Sc4AuGa3 [P4/mmm], (110) surface, 11.8 Å film | r2SCAN+D3(BJ)-ATM | computed band gap 0.00 eV
TaCs₂Br₆(0001) slab [P3̄m1], 6.3 Å thick | r2SCAN+SOC | computed band gap 0.00 eV
AlIn₄P₄As(100) slab [I4̄m2], 8.3 Å thick | HSE03 | computed band gap 1.60 eV
ZnCaBa, (110)-oriented slab, ca. 11 Å thick | HSE06 | computed band gap 0.00 eV
pyrite-type magnesium ditelluride(110) slab, 7.4 Å thick | revTPSS | computed band gap 1.10 eV
NiPdCo₄(010) slab [Amm2], 3.8 Å thick | HSE06 | computed band gap 0.00 eV
Mo₃Ti₅ [Pmm2] | r2SCAN+SOC | computed band gap 0.00 eV [experimental value: Ti0.625Mo0.375 (alloy, bcc, Im-3m): band gap = 0 eV (a metal, no gap)]
Zr₂Sc₂O₇ [C2/m] | HSE12 | computed band gap 6.50 eV
ordered Ta₀.₂₅Nb₀.₇₅Sn₂ [P422] | r2SCAN | computed band gap 0.00 eV
CuAg₂Mg(110) slab [Fm3̄m], 11.1 Å thick | HSE12s | computed band gap 0.00 eV
NbHf₃CN₂(010) slab [Imm2], 4.5 Å thick | r2SCAN | computed band gap 0.00 eV
gallium tantalate [Pnc2] | LDA | computed band gap 3.31 eV [experimental value: GaTaO4 (P2/c): band gap = 4.61 eV (powder, diffuse reflectance)]
ordered AlP₀.₄Sb₀.₆ [R3m] | PBEsol | computed band gap 0.31 eV
SiS [Imma] | r2SCAN+D3(BJ) | computed band gap 0.40 eV
MoSnSe₄ [Cm] | HSE06 | computed band gap 0.00 eV
AuAlS2 [C2/c], (001) surface, 14.6 Å film | rev-vdW-DF2 | computed band gap 1.47 eV
Fe₂LuSi₂(100) slab [I4/mmm], 3.9 Å thick | HSE12s | computed band gap 0.00 eV
Sn₃AuNi(001) slab [P2₁/c], 8.4 Å thick | HSE06 | computed band gap 0.00 eV
magnesium orthogermanate [Fddd] | rev-vdW-DF2 | computed band gap 3.31 eV [experimental value: Mg2GeO4 (spinel, Fd-3m): optical gap = 5.1 eV (film, spectroscopic ellipsometry)]
TiPdP [Pnma], (001) surface, 10.9 Å film | HSE06 | computed band gap 0.00 eV
KSbSSe [Cm] | GW (G₀W₀@PBEsol) | computed band gap 1.46 eV
AlYLaMg [F4̄3m] | v2-sregTM | computed band gap 0.00 eV
CuRu₂O₆(100) slab [P4₂/mnm], 4.5 Å thick | BEEF-vdW | computed band gap 0.00 eV
BiSe₂Cl₄ [P1̄] | evGW0@PBEsol | computed band gap 2.64 eV